americium oxybromide, freestanding sheet by PBEsol → length of lattice vector a 3.859 Å, average nearest-neighbor distance 2.577 Å, separation of the outermost nuclei along the surface normal 5.645 Å, minimum first-shell distance around O 2.282 Å, longest O bond length in the first coordination shell 2.282 Å
ordered NbSn$_{1.5}$Ge$_{0.5}$ in Fdd2, +1.2% uniaxial strain along [001] by r2SCAN → length of lattice vector a 5.647 Å, b-axis length 18.34 Å, c-axis lattice parameter 9.962 Å, ρ 7.912 g/cm^3, average nearest-neighbor distance 2.811 Å, minimum first-shell distance around Ge 2.730 Å
MoTaCN in P3m1, P3m1 order with 12% unlike pairs by r2SCAN → length of lattice vector a 2.932 Å, c-axis lattice parameter 11.50 Å, ρ 11.75 g/cm^3, average nearest-neighbor distance 2.197 Å
BiSn$_{3}$InCu$_{3}$ in Pmm2, at 4.5 GPa by r2SCAN → length of lattice vector a 4.382 Å, b-axis length 8.120 Å, c-axis lattice parameter 4.777 Å, ρ 8.507 g/cm^3, average nearest-neighbor distance 2.650 Å, minimum first-shell distance around Cu 2.526 Å
TlMoF$_{6}$ in R$\bar{3}$ by PBEsol → length of lattice vector a 6.141 Å, ρ 3.842 g/cm^3, average nearest-neighbor distance 1.999 Å [experiment: a = 7.631 Å (powder XRD)]
CBr$_{2}$Se$_{4}$ in Pna2$_{1}$, -0.75% uniaxial strain along [010] by HSE06+D3 → length of lattice vector a 21.34 Å, b-axis length 4.408 Å, c-axis lattice parameter 8.568 Å, ρ 4.020 g/cm^3, average nearest-neighbor distance 2.114 Å, minimum first-shell distance around C 1.828 Å [experiment: CBr2Se4 (Pna21): a = 21.169, b = 4.176, c = 8.496 Å (diffraction, on the paper's own axes)]
In5GaP6 in P3m1 by r2SCAN → length of lattice vector a 4.113 Å, c-axis lattice parameter 20.33 Å, ρ 4.626 g/cm^3, average nearest-neighbor distance 2.504 Å, minimum first-shell distance around P 2.373 Å, longest P bond length in the first coordination shell 2.569 Å
orthorhombic Cu$_{2}$BaSe$_{2}$ by r2SCAN → length of lattice vector a 9.587 Å, b-axis length 4.198 Å, c-axis lattice parameter 10.78 Å, ρ 6.464 g/cm^3, average nearest-neighbor distance 2.612 Å, minimum first-shell distance around Ba 3.204 Å [experiment: a = 9.595, b = 4.208, c = 10.773 Å (diffraction, on the paper's own axes)]
Mo6Al7 in R-3m, +2% uniaxial strain along [0001] by r2SCAN → length of lattice vector a 5.005 Å, c-axis lattice parameter 26.94 Å, ρ 6.516 g/cm^3, average nearest-neighbor distance 2.565 Å, minimum first-shell distance around Mo 2.530 Å, longest Mo bond length in the first coordination shell 3.155 Å
Zn$_{3}$AuCd$_{2}$ in R$\bar{3}$m, +2% biaxial strain in the (0001) plane by r2SCAN → length of lattice vector a 5.422 Å, c-axis lattice parameter 12.42 Å, ρ 9.740 g/cm^3, average nearest-neighbor distance 2.739 Å, minimum first-shell distance around Cd 3.029 Å, longest Cd bond length in the first coordination shell 3.301 Å
C$_{9}$H$_{14}$Cl$_{6}$N$_{2}$O$_{4}$ in P2$_{1}$ by rVV10 → length of lattice vector a 6.289 Å, b-axis length 18.95 Å, c-axis lattice parameter 6.829 Å, ρ 1.753 g/cm^3, average nearest-neighbor distance 1.266 Å, interaxial angle β in the conventional cell 96.41 deg [experiment: a = 6.337, b = 19.79, c = 6.947 Å (293 K, X-ray diffraction, on the paper's own axes)]
GaSc2N3 in Cmcm, -3% biaxial strain in the (100) plane by r2SCAN → length of lattice vector a 3.678 Å, b-axis length 18.43 Å, c-axis lattice parameter 4.368 Å, ρ 4.523 g/cm^3, average nearest-neighbor distance 2.045 Å, minimum first-shell distance around Ga 1.931 Å
Mo$_{2}$PbSrO$_{8}$ in I$\bar{4}$, -0.8% uniaxial strain along [001] by HSE06 → length of lattice vector a 5.462 Å, c-axis lattice parameter 12.01 Å, ρ 5.699 g/cm^3, average nearest-neighbor distance 1.904 Å, minimum first-shell distance around Pb 2.613 Å, longest Pb bond length in the first coordination shell 2.663 Å
lithium chromium oxide in C2/m, -0.75% biaxial strain in the (001) plane by PBEsol → length of lattice vector a 4.817 Å, b-axis length 2.883 Å, c-axis lattice parameter 5.096 Å, ρ 4.504 g/cm^3, average nearest-neighbor distance 1.997 Å, minimum first-shell distance around O 1.978 Å
InIrSr$_{2}$O$_{6}$ in C2/m, -0.75% biaxial strain in the (001) plane by r2SCAN → length of lattice vector a 9.774 Å, b-axis length 5.625 Å, c-axis lattice parameter 5.813 Å, ρ 7.318 g/cm^3, average nearest-neighbor distance 2.094 Å, minimum first-shell distance around In 2.133 Å
Cu$_{2}$PtMn in P4/mmm, at 2.5 GPa by PBEsol → length of lattice vector a 3.718 Å, c-axis lattice parameter 3.688 Å, ρ 12.28 g/cm^3, average nearest-neighbor distance 2.619 Å, minimum first-shell distance around Mn 2.619 Å, longest Mn bond length in the first coordination shell 2.629 Å
BN in Fmm2 by r2SCAN+rVV10 → length of lattice vector a 2.504 Å, b-axis length 6.532 Å, c-axis lattice parameter 4.329 Å, ρ 2.328 g/cm^3, average nearest-neighbor distance 1.444 Å, minimum first-shell distance around B 1.444 Å [experiment: BN (zincblende, F-43m): density = 3.45 g/cm³ (298 K)]
RuTiZrPb$_{3}$O$_{9}$ in Amm2, -1.2% biaxial strain in the (100) plane by r2SCAN → length of lattice vector a 4.058 Å, b-axis length 5.619 Å, c-axis lattice parameter 17.06 Å, ρ 8.586 g/cm^3, average nearest-neighbor distance 2.056 Å, minimum first-shell distance around Zr 2.018 Å
TaW3Se8 in Imm2 by r2SCAN+D3(BJ) → length of lattice vector a 3.341 Å, b-axis length 25.90 Å, c-axis lattice parameter 5.784 Å, ρ 9.052 g/cm^3, average nearest-neighbor distance 2.538 Å, minimum first-shell distance around W 2.529 Å
Mn4FePtNi4 in P4mm by PBEsol → length of lattice vector a 2.893 Å, c-axis lattice parameter 14.40 Å, ρ 9.720 g/cm^3, average nearest-neighbor distance 2.476 Å, minimum first-shell distance around Pt 2.557 Å, longest Pt bond length in the first coordination shell 3.023 Å
beta-Cr2N in P-31m, +1% uniaxial strain along [1-100] by r2SCAN → length of lattice vector a 4.798 Å, c-axis lattice parameter 4.358 Å, ρ 6.801 g/cm^3, average nearest-neighbor distance 1.916 Å, minimum first-shell distance around Cr 1.908 Å, longest Cr bond length in the first coordination shell 1.942 Å [experiment: unstrained Cr2N (hexagonal close-packed, N superlattice, P-31m): a = 4.759, c = 4.438 Å (Cr-rich end of homogeneity range); unstrained Cr2N (hexagonal, P-31m): density = 6.51 g/cm³ (theoretical)]
γ-CsPbI3 in Pnma, -0.75% biaxial strain in the (001) plane by HSE06 → length of lattice vector a 10.73 Å, b-axis length 4.824 Å, c-axis lattice parameter 18.20 Å, ρ 5.081 g/cm^3, average nearest-neighbor distance 3.334 Å, minimum first-shell distance around Cs 3.949 Å [experiment: CsPbI3 (Pnma): a = 8.864, b = 12.484, c = 8.578 Å (295 K, diffraction, on the paper's own axes)]
Pd$_{2}$MoTi$_{3}$ in P$\bar{3}$m1, at 8 GPa by r2SCAN → length of lattice vector a 4.394 Å, c-axis lattice parameter 10.70 Å, ρ 8.399 g/cm^3, average nearest-neighbor distance 2.634 Å, minimum first-shell distance around Pd 2.630 Å, longest Pd bond length in the first coordination shell 2.719 Å
Sr4ZnCdO6 in C2/m, at 4 GPa by HSE06 → length of lattice vector a 5.277 Å, b-axis length 13.21 Å, c-axis lattice parameter 5.272 Å, ρ 5.725 g/cm^3, average nearest-neighbor distance 2.181 Å, minimum first-shell distance around Zn 1.895 Å
Ag2HgGeSOTe2 in P1, -0.5% biaxial strain in the (001) plane by PBEsol → length of lattice vector a 5.168 Å, b-axis length 5.919 Å, c-axis lattice parameter 6.916 Å, ρ 7.138 g/cm^3, average nearest-neighbor distance 2.291 Å, minimum first-shell distance around Ag 2.430 Å
RuMnBr$_{6}$ in C2/m, -1.6% biaxial strain in the (010) plane by r2SCAN+rVV10 → length of lattice vector a 6.330 Å, b-axis length 11.34 Å, c-axis lattice parameter 6.306 Å, ρ 4.962 g/cm^3, average nearest-neighbor distance 2.492 Å, minimum first-shell distance around Br 2.441 Å
NaUO3 in Pm-3m by PBEsol → length of lattice vector a 4.254 Å, ρ 6.663 g/cm^3, average nearest-neighbor distance 2.303 Å [experiment: NaUO3 (orthorhombic CaTiO3 type, Pnma): density = 7.2 g/cm³ (X-ray density, X-ray powder diffraction)]
PdPtFe$_{6}$ in Cm by PBEsol → length of lattice vector a 10.39 Å, b-axis length 7.338 Å, c-axis lattice parameter 8.211 Å, ρ 10.68 g/cm^3, average nearest-neighbor distance 2.588 Å, interaxial angle β in the conventional cell 108.4 deg
VMo$_{2}$WO$_{8}$ in P2/m by r2SCAN → length of lattice vector a 4.845 Å, b-axis length 2.732 Å, c-axis lattice parameter 9.678 Å, ρ 7.188 g/cm^3, average nearest-neighbor distance 1.945 Å, interaxial angle β in the conventional cell 90.37 deg
ReTa$_{3}$S$_{8}$ in P$\bar{6}$m2 by r2SCAN+D3(BJ) → length of lattice vector a 3.305 Å, c-axis lattice parameter 24.22 Å, ρ 7.144 g/cm^3, average nearest-neighbor distance 2.444 Å
Ge5Se7 in C2/m by r2SCAN → length of lattice vector a 12.88 Å, b-axis length 3.722 Å, c-axis lattice parameter 12.43 Å, ρ 5.208 g/cm^3, average nearest-neighbor distance 2.556 Å, interaxial angle β in the conventional cell 101.4 deg
C$_{4}$H$_{6}$N$_{6}$O$_{3}$ in C2/c by HSE06+D3 → length of lattice vector a 12.76 Å, b-axis length 8.729 Å, c-axis lattice parameter 7.103 Å, ρ 1.683 g/cm^3, average nearest-neighbor distance 1.144 Å, interaxial angle β in the conventional cell 111.8 deg [experiment: a = 12.844, b = 8.919, c = 6.988 Å (100 K, X-ray diffraction, on the paper's own axes)]